DFT results

PBE+D3(BJ) gives Bi2Sb2S3Te3 (Cm) (+2% biaxial strain in the (010) plane) a unit-cell parameter a of 19.88 angstrom, a b-axis length of 4.091 angstrom, a c of 7.285 angstrom, a volumetric mass density of 6.445 g/cm^3, a mean nearest-neighbor separation of 2.821 angstrom and a minimum first-shell coordination distance d_min of Sb of 2.685 angstrom. rev-vdW-DF2 predicts that WMoS2Se2 (P-6m2) (remark: without LO-TO splitting) has a highest-frequency Γ mode without LO–TO splitting of 452 cm⁻¹. HSE06@PBE predicts that CdSnO3 (C2/m) (+1.6% isotropic strain within the (100) plane) has a calculated direct band gap of 2.299 eV. When unstrained CdSnO3 (Pnma) is measured, the band gap is 3.0 eV (powder). GGA-PBEsol predicts that rhombohedral Sb (R-3m) (-0.5% biaxial strain in the (0001) plane) has a volume of 29.7 Å³/atom. Experiment gives unstrained Sb (R-3m) a volume of 29.99 Å³/atom (78 K, diffraction). GGA-PBEsol predicts that NbMoN2 (P-6m2) (-1% isotropic strain within the (0001) plane) has a volume of 10.0 Å³/atom. GGA-PBE predicts that orthorhombic tridymite (SiO2) (C2221) (+0.8% uniaxial strain along [100]) has a calculated direct band gap of 5.529 eV. As measured, unstrained SiO2 (P42/mnm) has an optical gap of 8.75 eV (single crystal, 290 K, optical absorption threshold). GGA-PBE gives Pb2Sn2S3Se (R3m) (remark: doubtful: the gap is so narrow that the bands may be crossed or inverted) a calculated band-gap energy of 0.12 eV. GGA-PBE gives a sheet of PbO (+2.4% in-plane uniaxial strain perpendicular to the shortest lattice vector) a calculated band-gap energy of 2.75 eV. PET-MAD-S 1.6 (machine-learned potential) predicts that YHf2Zr (Pmm2) (+3.6% uniaxial strain along [001]) (remark: without LO-TO splitting) has a highest-frequency Γ mode without LO–TO splitting of 165 cm⁻¹. DFT-LDA gives Mn2HgSn (Pmmm) (+1.5% isotropic strain within the (100) plane) a N(E) within ~0.4 eV of EF of 0.681 states/eV per atom and a highest spin moment of any atom of 3.837 μ_B. GGA-PBEsol gives GdLaPd4 (F-43m) (+2% biaxial strain parallel to (001), zero out-of-plane strain) a highest spin moment of any atom of 6.763 μ_B, a strain energy of 11.88 meV atom⁻¹ and a mean in-plane stress σ∥ (positive = tensile) of 4.895 GPa. GGA-PBE predicts that CrFeBi2 (P-3m1) has a magnetization M of 1.16 μB per atom. DFT-LDA gives Ga2InP2Sb (P3m1) a ΔEf of -0.20 eV per atom. PET-OMat-S (machine-learned potential) gives CdZn3SO3 (Pm) (-0.75% isotropic strain within the (001) plane) a strain energy of 0.747 meV atom⁻¹ and a mean in-plane stress σ∥ (positive = tensile) of -0.941 GPa. GGA-PBEsol gives a sheet of W2S3Se (remark: doubtful) a valence band maximum below the vacuum level of 5.35 eV. GGA-PBE gives CoCu (Cmmm) a magnetization M of 0.80 μB per atom. r²SCAN predicts that Lu4Ti3O12 (R-3) (at 8 GPa) has a direction-averaged hole mass mh (harmonic mean) of 0.945 m_e. r²SCAN gives CsTlCl3 (Fm-3m) (+2% strain applied along the [110] axis) a strain energy of 0.424 meV atom⁻¹ and a stress along the uniaxial loading direction (positive for tension) of 0.238 GPa. GGA-PBE gives NiCd2ZnSe4 (Pm) a mean distance between the nickel site and the 4 closest atoms of 2.419 angstrom. HSEsol predicts that FeAl (Pm-3m) has a magnetization M of 0.41 μB per atom. PBE+D4 gives zinc blende SiC an energy relative to the R3m phase of 0.42 meV atom⁻¹. GGA-PBEsol gives AgCd2AlTe4 (P1) a calculated band-gap energy of 0.20 eV. GGA-PBE gives R8 Ge (+2.4% isotropic strain within the (0001) plane) (remark: doubtful: the average over energy may be far from the value at the Fermi level itself, and can even change the other way) a N(E) within ~0.2 eV of EF of 0.150 states/eV per atom. GGA-PBE gives Ba2HfO4 (I4/mmm) (at 12 gigapascals) a frequency of the lowest Γ-point optical mode (negative values denote imaginary frequencies) of 104.1 cm⁻¹ and a one-third of the trace of the high-frequency dielectric tensor of 4.444. r²SCAN predicts that ordered PbSe0.5Te0.5 (Pm) (-1.5% isotropic strain within the (010) plane) (remark: doubtful) has a strain energy of 3.487 meV atom⁻¹. GGA-PBE gives Ta2O5 (Cmmm) (+1% isotropic strain within the (100) plane) a volume of 14.2 Å³/atom. In experiments on unstrained Ta2O5 (Pmmm), the volume is 12.73 Å³/atom (diffraction). MACE-MPA-0 (machine-learned potential) gives Hf3Zr2O10 (I4/mmm) a frequency of the lowest Γ-point optical mode (negative values denote imaginary frequencies) of 53.83 cm⁻¹. GGA-PBE gives TaNb2Ni3 (Pmma) a highest spin moment of any atom of 0.000 μ_B. PET-OMat-S (machine-learned potential) predicts that BiCoS3 (P4mm) (-1% uniaxial strain along [001]) (remark: doubtful: it relaxed to a cell whose proportions differ from the given one's by over 8%) has a strain energy of 0.187 meV atom⁻¹ and a stress along the uniaxial loading direction (positive for tension) of -0.329 GPa. MACE-MPA-0 (machine-learned potential) gives ordered Pt2Ge0.5Si0.5 (C2/m) (remark: doubtful) a ΔEf of -0.56 eV per atom. HSE predicts that SiBr3 (C2/m) (under +2.25% shear between [100] and [010]) has a calculated band-gap energy of 5.11 eV. GGA-PBE gives CdIn (R-3m) a DOS at EF of 0.425 states/eV per atom, a Fermi-surface average of vF of 15.58 10⁵ m/s and an energy relative to the Cmmm phase of -3.18 meV atom⁻¹.